{"compound": "Pu4Tc7Ge6", "space_group": "Im-3m", "method": "PBEsol", "bulk modulus [GPa]": 173}
{"compound": "W3KTe3", "space_group": "No. 62", "method": "r2SCAN+rVV10", "bulk modulus [GPa]": 35}
{"compound": "AlPt8Hf7Ge8", "space_group": "No. 216", "method": "r2SCAN", "bulk modulus [GPa]": 161}
{"compound": "Zr2CuSi2PSe", "space_group": "P4/nmm", "method": "r2SCAN", "bulk modulus [GPa]": 88}
{"compound": "Lu3Sc2Ga3O12", "space_group": "Ia-3d", "method": "r2SCAN", "bulk modulus [GPa]": 170}
{"compound": "TiVC2", "space_group": "I41/amd", "method": "r2SCAN", "bulk modulus [GPa]": 292}
{"compound": "InAlP2O8", "space_group": "No. 12", "method": "r2SCAN", "bulk modulus [GPa]": 118}
{"compound": "OsCa2O6", "space_group": "No. 136", "method": "r2SCAN", "bulk modulus [GPa]": 106}
{"compound": "Nb2SrO4", "space_group": "No. 62", "method": "r2SCAN", "bulk modulus [GPa]": 177}
{"compound": "CoPrGe", "space_group": "No. 129", "method": "r2SCAN", "bulk modulus [GPa]": 73}
{"compound": "Al5IrOs3Si", "space_group": "No. 99", "method": "PBEsol", "bulk modulus [GPa]": 224}
{"compound": "Al2LiTe4", "space_group": "No. 164", "method": "r2SCAN+rVV10", "bulk modulus [GPa]": 27}
{"compound": "Ga6InNi8Ti", "space_group": "No. 123", "method": "r2SCAN+rVV10", "bulk modulus [GPa]": 176}
{"compound": "Hf5O9S", "space_group": "P21/c", "method": "r2SCAN", "bulk modulus [GPa]": 225}
{"compound": "Li2NaSF", "space_group": "No. 140", "method": "r2SCAN+rVV10", "bulk modulus [GPa]": 49}
{"compound": "AlCsF4", "space_group": "No. 88", "method": "r2SCAN", "bulk modulus [GPa]": 19}
{"compound": "BiPb2KSe4", "space_group": "No. 166", "method": "r2SCAN", "bulk modulus [GPa]": 38}
{"compound": "TlCuSO5H", "space_group": "No. 11", "method": "r2SCAN+U+rVV10", "bulk modulus [GPa]": 46}
{"compound": "ThBPO3N2", "space_group": "No. 14", "method": "r2SCAN", "bulk modulus [GPa]": 182}
{"compound": "TiB3O6", "space_group": "No. 176", "method": "r2SCAN", "bulk modulus [GPa]": 27}
{"compound": "NaBa8Cu3As7O32S", "space_group": "No. 1", "method": "r2SCAN+U", "bulk modulus [GPa]": 55}
{"compound": "B1 ZrN", "method": "r2SCAN", "bulk modulus [GPa]": 264, "observed": "bulk modulus 248 GPa"}
{"compound": "AlWGe", "space_group": "No. 153", "method": "r2SCAN", "bulk modulus [GPa]": 191}
{"compound": "Mg11Y2Si", "space_group": "No. 129", "method": "r2SCAN", "bulk modulus [GPa]": 46}